Computed values

compound  space group  functional  remark  highest zone-center phonon [cm-1]  expt.
RbAu(SO4)2  P-1  DFT-r2SCAN  without LO-TO splitting  1303  -
Ti3Si2  P4/mbm  DFT-r2SCAN  without LO-TO splitting  460  -
Na2Mg2P3O9N  P213, cubic  DFT-r2SCAN  without LO-TO splitting  1207  -
Sr3GeTe4  Pmn21, orthorhombic  r²SCAN+rVV10  without LO-TO splitting  156  -
Hf5Sn4  P63/mcm, hexagonal  DFT-r2SCAN  without LO-TO splitting  233  -
hexagonal nickel monoselenide  P63/mmc, hexagonal  PBEsol+U  without LO-TO splitting  219  -
ZrMn6Ge6  P6/mmm, hexagonal  DFT-r2SCAN  without LO-TO splitting  354  -
Y3MoO7  C2221, orthorhombic  r²SCAN+U  has imaginary modes; without LO-TO splitting  814  -
ordered Mg0.5Cd0.5O  I-42d, tetragonal  DFT-r2SCAN  without LO-TO splitting  550  -
KCr(SO4)2  P-3  r²SCAN+U  without LO-TO splitting  1283  -
MgZn2-type ErTc2  -  DFT-r2SCAN  has imaginary modes; without LO-TO splitting  265  -
BaTeF6  Fdd2, orthorhombic  DFT-r2SCAN  without LO-TO splitting  628  -
C12H22N2O2S2  P-1, triclinic  r²SCAN+rVV10  without LO-TO splitting  3147  -
CaTiGe2O7  C2, monoclinic  DFT-r2SCAN  without LO-TO splitting  877  -
BaSrMgP2  Cmc21, orthorhombic  r²SCAN+rVV10  without LO-TO splitting  302  -
Sr2Cu(OH)6  P21/c  DFT-r2SCAN  without LO-TO splitting  3689  -
SrLaAsS  R3m  r²SCAN+rVV10  without LO-TO splitting  213  -
antifluorite diiridium phosphide  -  DFT-r2SCAN  without LO-TO splitting  323  -
Ca2Bi2O5  P21/c  DFT-r2SCAN  has imaginary modes; without LO-TO splitting  609  -
scheelite gadolinium orthovanadate  -  DFT-r2SCAN  without LO-TO splitting  847  highest zone-centre phonon 830 cm⁻¹ (Raman)
BiIrO4  C2/c  DFT-r2SCAN  without LO-TO splitting  730  -
Nd3InS6  Pnnm, orthorhombic  DFT-r2SCAN  without LO-TO splitting  384  -
BaU2O7  I41/amd  DFT-r2SCAN  without LO-TO splitting  742  -
Be4Si2O7(OH)2  Cmc21  DFT-r2SCAN  without LO-TO splitting  3731  -